DFT results

ZrNbCN in P4mm, +3% [001] uniaxial strain by DFT (PBE) -> lattice parameter a 3.204 Å, lattice parameter c 18.72 Å, ρ_calc 7.262 g/cm^3, mean nearest-neighbour (NN) spacing 2.263 Å, shortest bond length from Nb to its first coordination sphere 2.242 Å, maximum first-shell bond length around niobium 2.461 Å
lead oxide Pb3O4 in P42/mbc, +2% [100] uniaxial strain, lateral dimensions fixed by PET-OMAD-S (machine-learned potential) -> energy relative to the unstrained structure 0.852 meV per atom, σ (uniaxial, tension positive) 0.718 GPa
TiTaNbCo9 intermetallic in P4mm, biaxially strained by +2.4% in the (001) plane by revPBE+SOC -> mean density of states in a window of roughly ±0.4 eV centred on EF 1.160 states/eV per atom
rock-salt BaTe in Fm-3m by r2SCAN meta-GGA -> E_form -2.12 eV per atom [experimental value: formation enthalpy = -266 kJ/mol (NaCl type (B1), 298 K)]
barium magnesium selenide BaMgSe2 in R-3m, P = 6 GPa by DFT (PBE) -> lowest optical phonon frequency at Γ (imaginary shown as negative) 106.1 cm⁻¹, relative permittivity εr (electronic contribution, averaged over directions) 6.668
MnNiSbI in P3m1 by DFT (PBEsol) -> E_form 0.04 eV per atom
cobalt palladium silicide Co3PdSi8 in C2/m by PET-OMat-S (machine-learned potential) -> E_form -0.40 eV per atom
Ba3AsPO8 in R3m, +4.5% uniaxial strain along [0001] by PET-OMat-S (machine-learned potential) -> energy relative to the unstrained structure 8.959 meV per atom, σ (uniaxial, tension positive) 3.725 GPa
CoNi2Cu2 intermetallic in R-3m by DFT (PBEsol) -> mean atomic volume 10.7 Å3/atom
TiTaSi2 in Immm, +3% biaxial strain in the (010) plane, other dimensions held by DFT (PBE) -> mean nearest-neighbour (NN) spacing 2.660 Å, shortest bond length from Si to its first coordination sphere 2.649 Å, maximum first-shell bond length around silicon 3.008 Å
Cu6InSn intermetallic in P4/mmm, biaxially strained by -1% in the (001) plane by DFT (PBE) (remark: doubtful) -> energy relative to the unstrained structure 1.484 meV per atom
cadmium tin oxide CdSnO3 in Pnma, +2.25% [010] uniaxial strain, lateral dimensions fixed by r2SCAN meta-GGA -> mean nearest-neighbour (NN) spacing 2.118 Å, shortest bond length from Cd to its first coordination sphere 2.273 Å, maximum first-shell bond length around cadmium 2.886 Å
InAl3P2As2 in Pm, +0.8% biaxial strain in the (001) plane by DFT (PBE) -> lowest optical phonon frequency at Γ (imaginary shown as negative) 52.11 cm⁻¹
TiSi3O8 in P-4m2, ordered, space group Pmm2 by rigid-ion Morse (force field) -> mean atomic volume 18.5 Å3/atom
cobalt platinum silicide CoPtSi4 in R-3m by PET-OMat-S (machine-learned potential) -> mean atomic volume 14.5 Å3/atom
niobium phosphide NbP in I41md by DFT (PBE) -> mean atomic volume 16.0 Å3/atom
H2HgSnO4 in Pmc21, biaxially strained by -1% in the (001) plane by SevenNet-0 (machine-learned potential) -> energy relative to the unstrained structure 1.056 meV per atom, avg. in-plane stress (+ = tension) -1.478 GPa
lanthanum niobium oxide LaNbO4 in P-4m2 by DFT (PBEsol) -> hole conductivity effective mass (directional harmonic mean) 6.789 m0
NaAsNCl in R3m by r2SCAN meta-GGA -> mean atomic volume 16.0 Å3/atom
B20 CrSi, +0.5% [111] uniaxial strain by DFT (PBEsol) -> mean atomic volume 11.8 Å3/atom [experimental value: unstrained CrSi (P213): volume = 12.33 Å³/atom (diffraction)]
ordered In0.5Ga0.5N in P3m1, biaxially strained by +0.75% in the (0001) plane by r2SCAN meta-GGA -> energy relative to the unstrained structure 1.336 meV per atom, avg. in-plane stress (+ = tension) 2.274 GPa
epsilon-FeSi, (111) plane strained biaxially by +2%, remaining dimensions unchanged by r2SCAN meta-GGA -> energy relative to the unstrained structure 15.01 meV per atom, avg. in-plane stress (+ = tension) 10.88 GPa
cesium yttrium cadmium nitride CsYCdN2 in P-4m2 by DFT (PBEsol) -> calculated bandgap energy 0.22 eV
VSSe in P3m1 by PBE+D3(BJ) -> ρ_calc 5.044 g/cm^3, mean nearest-neighbour (NN) spacing 2.383 Å, lattice parameter a 3.220 Å, lattice parameter c 11.88 Å, ⟨dNN⟩ (V site, 6-fold coordination) 2.408 Å
tetragonal LaC2 in I4/mmm by PBE+D3(BJ) -> mean density of states in a window of roughly ±0.2 eV centred on EF 0.300 states/eV per atom, mean Fermi velocity ⟨vF⟩ 8.367 10⁵ m/s, shear modulus (VRH average) 34.88 GPa, VRH Young's modulus 93.81 GPa, elastic stiffness constant C11 141.8 GPa, elastic stiffness constant C12 88.66 GPa
SnSi4C5 in I-4m2, +1.5% biaxial strain in the (001) plane by PBE0 -> calculated bandgap energy 2.76 eV
zirconium sulfide ZrS2, free-standing 2D crystal by DFT-LDA -> EA 5.54 eV
tantalum vanadium oxide Ta3VO10 in Amm2, biaxially strained by +0.8% in the (001) plane by DFT (PBEsol) -> energy relative to the unstrained structure 1.106 meV per atom, avg. in-plane stress (+ = tension) 1.355 GPa
ordered Sn0.5Si0.125Ge0.375 in Pm by GFN1-xTB (tight binding) -> mean atomic volume 28.0 Å3/atom
yttrium indium aluminum nitride YIn2AlN4 in Pm by GW (G0W0@PBEsol) -> calculated bandgap energy 1.42 eV
niobium zirconium oxide NbZr2O6 in I4/mmm by DFT (PBEsol) -> mean atomic volume 10.6 Å3/atom
ordered MoSe1.5Te0.5 in P3m1, biaxially strained by +1.2% in the (0001) plane by HSE06@PBE -> calculated direct gap Eg,dir 1.548 eV [experimental value: MoSe1.5Te0.5 (alloy, P63/mmc): optical gap = 1.42 eV (1 layer, photoluminescence peak)]